Calculated properties

According to HSEsol, BaSrTi₂O₆ (Amm2, orthorhombic) (constrained to the BaSrZr₂O₆ lattice) has a theoretical direct band gap of 4.252 eV. In the lab, BaSrTi2O6 (alloy, Pm-3m) shows a smallest direct gap of 3.96 eV (film, optical transmittance).